First-principles data

Crystal  Symmetry  Case  Functional  Volume [Å³/atom]  observed
Zr6CN5  C2/m  -  r2SCAN meta-GGA  12  -
WCo₂Rh  #139  at a pressure of 5 GPa  DFT (PBEsol)  12  -
TiNi3Ge2  P63/mmc  -  PET-OMat-S (machine-learned potential)  13  -
CoNi2CuSn4  P3m1  -  r2SCAN meta-GGA  17  -
simple cubic silicon  -  -  optB88-vdW  17  Si (Fd-3m): volume 20.02 Å³/atom (diffraction)
CoNi₃Se₄  #215  -  MACE-MPA-0 (machine-learned potential)  19  -
ordered LiMg₀.₅Cd₀.₅P  #115  -  r2SCAN meta-GGA  18  -
Co₃Ni₄Pt  #10  -  PET-OMat-S (machine-learned potential)  11  -
Zr₂Ir₂SnAl  #187  -  DFT (PBEsol)  17  -
Al₄B₂N₂As₃P  #1  at a pressure of 15 GPa  r2SCAN meta-GGA  13  -
ordered Hg₀.₈Zn₀.₂Se₀.₂Te₀.₈  #8  -  DFT (PBEsol)  32  -
MgHf₂Ni₄Al  #164  -0.5% biaxial strain parallel to (101̄0)  DFT (PBEsol)  14  -
U₂BiN₂  #139  -  r2SCAN meta-GGA  19  volume 19.37 Å³/atom (diffraction)
KTlCl₄  #88  +3% biaxial strain parallel to (100)  r2SCAN meta-GGA  32  unstrained KTlCl4 (I41/a): volume 30.33 Å³/atom (diffraction)
NbAu  #123  -  DFT-LDA  17  -
In₃Se₄  #166  [11̄00] axis strained uniaxially by -2.4%  HSE06+D3(BJ)  24  -
IrMo₄Al₅  #123  -  HSE06 hybrid DFT  15  -
CoPt₇  #225  -  DFT (PBEsol)  15  -
ordered ZrSe₀.₇₅S₀.₂₅  #5  -  Hartree-Fock  21  -
Au₆In₅Bi  #155  [11̄00] axis strained uniaxially by +3%  DFT (PBEsol)  23  -
GaGeSb  P-3m1  -  PET-MAD-S 1.6 (machine-learned potential)  27  -
ZnNi₅  #65  -  DFT (PBEsol)  11  -
Mg₃CdZn₃O₇  #160  -1.2% biaxial strain parallel to (0001)  DFT (PBEsol)  12  -
Pb3O4  Pbam  at 3 GPa  SevenNet-l3i5 (machine-learned potential)  17  Pb3O4 (P42/mbc) at ambient pressure: volume 18.20 Å³/atom (293 K, diffraction)
In4SeS  Amm2  -  r2SCAN meta-GGA  26  -
titanium monotelluride  #109  -  PET-OMat-S (machine-learned potential)  21  TiTe (P63/mmc): volume 20.34 Å³/atom (diffraction)
Cu₄Ag  #87  -  r2SCAN meta-GGA  13  -
Ti₄IrNi₃  #166  +1.6% biaxial strain parallel to (0001)  HSE06 hybrid DFT  14  -
L12 PdCu₃  #221  [111] axis strained uniaxially by -1%  r2SCAN meta-GGA  12  unstrained PdCu3 (Pm-3m): volume 12.56 Å³/atom (diffraction)
ordered Ba₀.₅Sr₀.₅AuSH  #99  -  PET-MAD-S 1.6 (machine-learned potential)  20  -
Sc₄TaCd₅  #123  -  DFT (PBEsol)  20  -
Cr2B  I4/mcm  +2% uniaxial strain along [001]  HSE06 hybrid DFT  9  unstrained Cr2B (I4/mcm): volume 9.67 Å³/atom (diffraction)